Calculated properties

[SevenNet-0 (machine-learned potential)] V2OSeI2 [P4mm, #99]: atomic volume = 27.8 Å³ per atom
[DFT-PBE] PtCu2Al intermetallic [R-3m, #166]: atomic volume = 13.4 Å³ per atom
[DFT (LDA)] Sr2MnO3Cl [P4/nmm, #129], spins ferromagnetic: atomic volume = 14.7 Å³ per atom; vs experimental value: Sr2MnO3Cl (P4/nmm): volume = 15.60 Å³/atom (diffraction)
[rigid-ion Morse (force field)] ordered Ge0.5Si0.5O2 [P6_3mc, #186]: atomic volume = 18.9 Å³ per atom